DFT results

Compound & Space group & System & Functional & Remark & Result & experimental value \\
\hline
In$_2$AlAs$_3$ & I$\bar{4}$m2, No. 119 & - & r²SCAN & without LO-TO splitting & top zone-centre optical mode 350 cm-1 & - \\
NaAgO & F$\bar{4}$3m, No. 216 & +2% biaxial strain in the (001) plane & GGA-PBEsol & - & cell volume per atom 15.0 Å³ per atom & unstrained NaAgO (I-4m2): volume 17.37 Å³/atom (diffraction) \\
Mg$_4$SnSiO$_8$ & F$\bar{4}$3m, No. 216 & +3% biaxial strain in the (001) plane, other dimensions held & PBE+D3(BJ) & - & theoretical E$_g$ 2.58 eV & - \\
SnGe$_2$Si$_3$N$_8$ & Pm, No. 6 & +2.4% biaxial strain in the (001) plane & GGA-PBEsol & - & cell volume per atom 12.3 Å³ per atom & - \\
Ge3Si5 & Pm & - & optB86b-vdW & - & cell volume per atom 21.2 Å³ per atom & - \\
Ga$_3$InN$_4$ & I4/mmm, No. 139 & - & GGA-PBEsol & - & lowest ω$_{opt}$(Γ) (< 0 if imaginary) -56.83 cm-1 & - \\
YNbCoAu & Amm2 & - & LDA (VWN) & - & electronic density of states near the Fermi level (within about 0.2 eV) 0.538 states/eV per atom; average band velocity magnitude at E$_F$ 3.407 10⁵ m/s & - \\
paraelectric hexagonal YMnO$_3$ & - & spins ferromagnetic & GGA-PBEsol & - & enthalpy of formation -2.72 eV atom⁻¹ & - \\
Heusler LiAg2In & Fm-3m & - & LAK & - & theoretical E$_g$ 0.00 eV & - \\
Cd$_5$Zn$_3$S$_7$Se & P3m1, No. 156 & - & PET-OMat-S (machine-learned potential) & - & lowest ω$_{opt}$(Γ) (< 0 if imaginary) 22.66 cm-1 & - \\
HfPtS$_4$ & P2/m, No. 10 & +0.8% biaxial strain in the (001) plane & optB88-vdW & - & directionally averaged hole effective mass (harmonic mean) 0.589 m0; elastic strain energy 0.884 meV per atom; mean biaxial stress (tension positive) 0.846 GPa & - \\
2H-WSe$_2$ & P6$_3$/mmc, No. 194 & - & GLLB-SC & - & directionally averaged hole effective mass (harmonic mean) 0.860 m0 & WSe2 (1H monolayer, P63/mmc): hole mass 0.4 m_e (monolayer, doped, scanning SET compressibility) \\